Calculated properties

| Compound | Space group | System | Theory | Remark | Volume per atom [Å³/atom] | measured |
|---|---|---|---|---|---|---|
| SnGeSe4 | P21/c | +1.6% uniaxial strain along [010] | PET-OMat-S (machine-learned potential) | - | 27.8 | - |
| As<sub>2</sub>SeTe<sub>2</sub> | R3m | - | PBE+D3(BJ) | - | 25.2 | - |
| ZrNb<sub>3</sub>Si<sub>2</sub>Ge<sub>2</sub> | Pmm2 | - | PET-OMat-S (machine-learned potential) | doubtful: it relaxed to a cell whose proportions differ from the given one's by over 8% | 17.3 | - |
| MgAl<sub>2</sub>H<sub>8</sub> | P-3m1 | - | rev-vdW-DF2 | - | 12.5 | - |
| BaSb<sub>2</sub>O<sub>6</sub> | P-31m | - | PET-OMat-S (machine-learned potential) | - | 16.4 | volume = 15.59 Å³/atom (294 K, diffraction) |
| rutile NbO<sub>2</sub> | P4<sub>2</sub>/mnm | at 12 GPa | DFT (PBEsol) | - | 11.1 | NbO2 (I41/a) at ambient pressure: volume = 11.68 Å³/atom (diffraction) |
| Pb<sub>4</sub>SSe<sub>3</sub> | P4/mmm | -1.5% uniaxial strain along [001] | DFT (PBE) | - | 28.9 | - |
| B2 HfPt | Pm-3m | - | rSCAN | - | 18.1 | volume = 16.85 Å³/atom (diffraction) |
| Ge<sub>2</sub>SiN<sub>4</sub> | P2<sub>1</sub>/m | +2.4% biaxial strain in the (001) plane | DFT (LDA) | - | 11.8 | - |
| Ag<sub>2</sub>PbO<sub>2</sub> | C2/c | - | DFT (PBE) | - | 18.7 | volume = 17.30 Å³/atom (diffraction) |
| Pb2ZrTiO6 | I4/m | +0.8% biaxial strain in the (001) plane | PET-OMat-S (machine-learned potential) | - | 13.6 | - |
| WMo<sub>2</sub> | Fmmm | -1.5% biaxial strain in the (001) plane | EAM (force field) | - | 15.5 | - |
| TiMo<sub>2</sub>NbSi<sub>4</sub> | Pmm2 | - | DFT (PBEsol) | - | 14.7 | - |
| GeTiO<sub>4</sub> | P-3m1 | +0.75% uniaxial strain along [11-20] | DFT (PBEsol) | - | 22.6 | - |
| LaScO<sub>3</sub> | P3m1 | at 4 GPa | DFT (PBEsol) | - | 13.2 | LaScO3 (Pnma) at ambient pressure: volume = 13.31 Å³/atom (diffraction) |
| In2O3 | C2/m | +1% uniaxial strain along [001] | PET-MAD-S 1.6+D3(BJ) (machine-learned potential) | - | 13.1 | unstrained In2O3 (R-3c): volume = 12.61 Å³/atom (diffraction) |
| PbTe | P6<sub>3</sub>/mmc | -4.5% biaxial strain in the (0001) plane | DFT (LDA) | - | 31.1 | unstrained PbTe (Fm-3m): volume = 29.18 Å³/atom (diffraction) |
| WMo<sub>2</sub>Si<sub>6</sub> | C222 | -1.6% uniaxial strain along [010] | PET-OMAD-S+D3(BJ) (machine-learned potential) | - | 12.7 | - |
| SrAl2ZrO6 | P4/mmm | - | SCAN | - | 10.0 | - |
| TaMo<sub>3</sub> | Cmmm | - | LAK | - | 16.9 | - |
| Li<sub>4</sub>SrSe<sub>2</sub>I<sub>2</sub> | P4/mmm | - | DFT (PBEsol) | - | 27.4 | - |
| MgZn<sub>3</sub>O<sub>4</sub> | P3m1 | -1% biaxial strain in the (0001) plane | PET-MAD-S 1.6 (machine-learned potential) | - | 11.7 | - |
| TiFe | Pm-3m | - | DFT (r2SCAN) | - | 12.7 | volume = 13.18 Å³/atom (diffraction) |
| Ge<sub>2</sub>Sc<sub>2</sub>Te<sub>5</sub> | R3m | - | rev-vdW-DF2 | - | 28.8 | - |